DFT results

ordered Mg0.125Hg0.125Zn0.75S0.5Se0.5 (Fmm2) by PBEsol -> orientationally averaged effective hole mass (harmonic average) 0.302 m₀, arithmetic mean of the Voigt and Reuss shear moduli 25.96 GPa, modulus of elasticity (Hill average) 68.91 GPa, max. Γ phonon freq. (computed cell) 358.5 cm-1, excess enthalpy over a mechanical mixture of Pmm2 HgZn3S2Se2 and Pmm2 MgZn3S2Se2 -1.597 meV atom⁻¹, Poisson's ratio (Hill) 0.327
tantalum aluminum carbide Ta3Al2C (P4132), In_Al, on 1 of 8 sublattice sites by r²SCAN+rVV10 -> calculated electronic gap between occupied and empty levels 0.000 eV
Sc2Rh4Pt2B (I4/mmm), neutral Pt-on-Rh antisite, 36-atom cell by HSE06 -> average DOS within approximately ±0.4 eV of the Fermi level 0.513 states/eV per atom
SrAg2Te2 (P-3m1), (11-20) surface, 11.6 Å film by HISS -> E_vac − E_VBM 5.03 eV
magnesium zinc oxide MgZn2O3 (P-3m1), (11-20) facet, 7.5 Å thick film by HSE06 -> calculated minimum direct energy gap 2.104 eV; vs measured: MgZn2O3 (alloy, P63mc): band gap 3.99 eV (film, optical transmission)
dipotassium ditelluride(11-20) (P63/mmc), 11.1 Å thick film by PBEsol -> E_vac − E_VBM 3.27 eV
sodium actinium lead selenide NaAcPb2Se4 (I-4m2) by SevenNet-l3i5 (machine-learned potential) -> second-order elastic constant C44 12.99 GPa, max. Γ phonon freq. (computed cell) 130.7 cm-1, Poisson's ratio (Hill) 0.279, aggregate compressional wave velocity VP 3.134 km s⁻¹, polycrystalline transverse sound velocity 1.735 km s⁻¹, elastic Debye temperature θD 184.9 K
V3TeSe (Cmcm) by r²SCAN+D3(BJ) -> average DOS within approximately ±0.4 eV of the Fermi level 0.734 states/eV per atom
intermetallic Co4Ni3(100) (Immm), 3.6 Å thick film by vdW-DF-cx (remark: doubtful: it includes the strain energy of another functional's geometry) -> surface energy per unit area 3.32 J/m^2
CuCoAs (P4/nmm), Bi substituting for As, 1 in 8 by HSE06 -> average DOS within approximately ±0.4 eV of the Fermi level 0.231 states/eV per atom, near-EF spin polarization 25.40 %, total spin magnetic moment of the cell 13.16 μ_B, maximum local spin moment 1.851 μ_B
potassium cadmium tin sulfide K2CdSnS4 (I-42m) by r²SCAN+D3(BJ) -> ΔHf -1.12 eV/atom
intermetallic BaScZn2 (P4/mmm) by PET-OMAD-S (machine-learned potential) -> K0 43 GPa
MgTa2O6 (P42/mnm), Cu substituting for Mg, 1 in 4 by HSE06 (remark: doubtful: it includes the strain energy of another functional's geometry) -> energy of substitution 4.92 eV
calcium hafnium vanadium oxide CaHfV2O8 (I-4m2) by PET-OMAD-S (machine-learned potential) -> arithmetic mean of the Voigt and Reuss shear moduli 53.80 GPa, modulus of elasticity (Hill average) 143.6 GPa, second-order elastic constant C11 258.8 GPa, second-order elastic constant C12 56.43 GPa, second-order elastic constant C13 88.91 GPa, second-order elastic constant C33 336.6 GPa
intermetallic La2Rh2Pd(100) (P4/mbm), 11.0 Å thick film by HSE06 -> calculated energy gap 0.00 eV
BSF (Amm2), Br_S, on 1 of 8 sublattice sites by HSE06+D3(BJ) (remark: doubtful: a missing or small moment may come from starting with too little spin, or none) -> calculated largest energy gap near the Fermi level 3.456 eV, total spin magnetic moment of the cell 0.001 μ_B, maximum local spin moment 0.002 μ_B
zirconium nickel silicide ZrNi2Si2 (I4/mmm), Li_Ni, on 1 of 10 sublattice sites by PBEsol -> energy of substitution 0.97 eV
Sn3S4Se2 (C2/m), 2D sheet, 2 layers thick by LDA -> electron affinity (EA) 5.43 eV
Zr3CN2 (P-6m2) by PET-OMat-S (machine-learned potential) -> arithmetic mean of the Voigt and Reuss shear moduli 136.8 GPa, modulus of elasticity (Hill average) 340.6 GPa, second-order elastic constant C11 420.2 GPa, second-order elastic constant C12 130.7 GPa, second-order elastic constant C13 109.1 GPa, second-order elastic constant C33 465.1 GPa
FeBi2 (I4/mcm), (101) surface, 4.4 Å film by HSE06 (remark: doubtful: the result may have an error that comes from the set-up or the analysis) -> maximum local spin moment 3.086 μ_B
zirconium titanium tin sulfide ZrTi2Sn2S10 (P3m1), neutral Zr_Ti (site 2 of 2), 45-atom simulation cell by vdW-DF3-opt2 -> calculated largest energy gap near the Fermi level 0.460 eV, calculated electronic gap between occupied and empty levels 0.460 eV
L12 PdCu3 (Pm-3m), Ge substituting for Pd, 1 in 8 by BEEF-vdW -> energy of substitution 0.35 eV
strontium calcium zinc oxide SrCa2ZnO4 (Cmcm), Hg_Zn, on 1 of 4 sublattice sites by PBEsol -> energy of substitution 3.01 eV
Na3SbCo2O6(010) (C2/m), 4.5 Å thick film by PBEsol+DMFT -> largest screened d-shell local moment in the paramagnetic phase 2.841 μ_B, largest equal-time local magnetic moment of any d shell 2.873 μ_B
TiSnS4 (Imma), (110) surface, 10.0 Å film by revTPSS (remark: doubtful: it includes the strain energy of another functional's geometry) -> surface energy per unit area 0.30 J/m^2
intermetallic TiPt(100) (Pnma), 10.1 Å thick film by r2SCAN (remark: doubtful: it includes the strain energy of another functional's geometry) -> surface energy per unit area 2.12 J/m^2
Cs2In2As2O (C2/m) by vdW-DF3-opt2 -> V/N 29.5 Å³/atom
ordered PbS0.375Se0.125Te0.5 (R-3m), Cd_Pb (next to 2 S, 1 Se and 3 Te), on 1 of 16 sublattice sites by AM05 -> calculated largest energy gap near the Fermi level 0.583 eV, calculated electronic gap between occupied and empty levels 0.583 eV
intermetallic Ca3Mg7Ag4 (C2/m), neutral V_Mg (site 3 of 4), relative to the pure elements, supercell of 42 atoms by PBEsol -> E_f 1.11 eV
Hf3Zr2S9Te (Cm), sheet, 1 layer by HSE06+D3 -> E_vac − E_VBM 5.69 eV
intermetallic CaPtAuAl2 (P4/nmm), neutral Ca_Au, 30-atom simulation cell by r²SCAN+SOC -> average DOS within approximately ±0.4 eV of the Fermi level 0.467 states/eV per atom
SrBe2PAs(100) (I4mm), 3.7 Å thick film by LDA (remark: doubtful: it includes the strain energy of another functional's geometry) -> surface energy per unit area 0.84 J/m^2